Calculated properties

Q: What does r²SCAN+rVV10 give for AlSbO3 [R-3]?
A: The volume per atom is 13.9 Å^3/atom.

Q: What does DFT (r2SCAN) give for Rb2Ni(SO4)2·6H2O [P21/c]?
A: The modulus of rigidity is 11 GPa and the tensile modulus is 28 GPa.

Q: What does hybrid DFT (HSE06) give for AlRuO₄ [I4₁md]?
A: The calculated smallest direct gap is 1.48 eV and the volumetric mass density is 5.48 g cm⁻³.

Task: estimate the r²SCAN+DMFT at 600 K with a fixed double counting result for Nb₃Mn₃AlSi₂ [P6̄2m] (double counting: fixed, bands: r2scan, kelvin: 600).
Answer: relative DMFT spectral weight of the magnetic ions at the poorer gap edge (taken as 0 for no gap or a gap set by a wide band) 0.00 %

Task: estimate the r²SCAN+U+rVV10 result for SnV₂O₅ [P2₁/c].
Answer: volume per atom 10.8 Å^3/atom

Q: What does DFT (r2SCAN) give for NiTa₄N₃ [P6₃/mmc]?
A: The total magnetic moment per atom is 0.00 μB per atom.

Task: estimate the r²SCAN+rVV10 result for LaBN₂ [R3̄c].
Answer: volume per atom 12.9 Å^3/atom
When LaBN2 (P-1) is measured, the volume is 12.64 Å³/atom (diffraction).

Task: estimate the DFT (r2SCAN) result for MnFeSi₅ [Cmcm].
Answer: volume per atom 13.1 Å^3/atom

Task: estimate the r²SCAN+U result for Fe₂Ga₂VO₈ [P2₁/m].
Answer: volumetric mass density 4.88 g cm⁻³ and formation energy ΔEcp relative to the most competing phases 28 meV atom⁻¹

Q: What does DFT (r2SCAN) give for ScMnC₂ [P6₃/mmc]?
A: The bulk modulus B0 is 175 GPa.

Task: estimate the r²SCAN+rVV10 result for Mn₂VS₄ [Cm].
Answer: volumetric mass density 3.99 g cm⁻³, formation energy ΔEcp relative to the most competing phases 28 meV atom⁻¹, cohesive energy Ec 4.52 eV per atom and DOS(EF) 0.32 per eV per atom

Task: estimate the DFT (PBEsol) result for MgZrFe4 [F-43m].
Answer: volumetric mass density 7.11 g cm⁻³, formation energy ΔEcp relative to the most competing phases -1 meV atom⁻¹ and DOS(EF) 0.76 per eV per atom

Q: What does DFT (r2SCAN) give for In₂NbO₃ [P2₁]?
A: The heat of formation is -1.93 eV per atom.

Q: What does DFT (r2SCAN) give for Ca₂HfCrC₂N₂ [P6₃/mmc]?
A: The calculated VBM–CBM gap is 0.00 eV.

Q: What does r²SCAN+U+rVV10 give for Fe₃S₂Cl₅ [Imm2]?
A: The volume per atom is 22.8 Å^3/atom.

Task: estimate the r²SCAN+U+rVV10 result for AgFeO(SeO3) [P21/c].
Answer: calculated VBM–CBM gap 2.09 eV

Task: estimate the hybrid DFT (HSE06) result for Mg₆Mo₂O₉ [P3̄1m].
Answer: calculated smallest direct gap 3.68 eV and volumetric mass density 4.73 g cm⁻³

Task: estimate the DFT (r2SCAN) result for Li₂AgF₆ [C2/m].
Answer: heat of formation -1.96 eV per atom

Task: estimate the DFT (r2SCAN) result for Ca₂MnNbO₆ [P1].
Answer: volumetric mass density 4.62 g cm⁻³, formation energy ΔEcp relative to the most competing phases 13 meV atom⁻¹ and cohesive energy Ec 6.04 eV per atom

Q: What does DFT (r2SCAN) give for MgTiWO₆ [P3]?
A: The bulk modulus B0 is 162 GPa.

Task: estimate the DFT (r2SCAN) result for the (012) surface of praseodymium trihydride (PrH₃) [Pmmn].
Answer: γ_surf 0.76 J m⁻²

Q: What does DFT (r2SCAN) give for SrCaFeNbO₆ [Cc]?
A: The volume per atom is 12.2 Å^3/atom.

Q: What does DFT (r2SCAN) give for zinc silicate (Zn₂SiO₄) [Imma]?
A: The bulk modulus B0 is 85 GPa.

Q: What does r²SCAN+U give for VO [Pbcm]?
A: The volume per atom is 10.0 Å^3/atom.
When VO (Fm-3m) is measured, the volume is 8.57 Å³/atom (diffraction).

Q: What does DFT (r2SCAN) give for Au₂InSn₂Si₃ [C2/m]?
A: The volumetric mass density is 7.65 g cm⁻³, the formation energy ΔEcp relative to the most competing phases is 59 meV atom⁻¹, the cohesive energy Ec is 3.77 eV per atom and the DOS(EF) is 0.22 per eV per atom.

Q: What does r²SCAN+D4 give for As2TeSe2 [R-3m]?
A: The formation energy ΔEcp relative to the most competing phases is 131 meV atom⁻¹ and the DOS(EF) is 0.02 per eV per atom.

Task: estimate the DFT (r2SCAN) result for Mg₂Al₂O₅ [C2/m].
Answer: volumetric mass density 3.63 g cm⁻³, formation energy ΔEcp relative to the most competing phases 49 meV atom⁻¹ and cohesive energy Ec 5.90 eV per atom

Task: estimate the DFT (r2SCAN) result for dicalcium silicate (Ca₂SiO₄) [Pbam].
Answer: volumetric mass density 3.70 g cm⁻³, formation energy ΔEcp relative to the most competing phases 301 meV atom⁻¹ and cohesive energy Ec 5.91 eV per atom
When Ca2SiO4 (II, orthorhombic) is measured, the density is 3.28 g/cm³ (298 K).

Q: What does DFT (r2SCAN) give for the (110) surface of V5Pd2Au4 [I4/mmm]?
A: The WF is 4.47 eV.

Task: estimate the DFT (r2SCAN) result for WFeSi [Pnma] (no spin).
Answer: modulus of rigidity 138 GPa and tensile modulus 358 GPa

Q: What does r²SCAN+U give for Ca₄Cu₂Fe₂O₉ [Pmc2₁]?
A: The bulk modulus B0 is 134 GPa.

Task: estimate the GW (G₀W₀@HSE06) result for ordered Rb₀.₅Na₀.₅S [P6̄2m].
Answer: calculated VBM–CBM gap 3.93 eV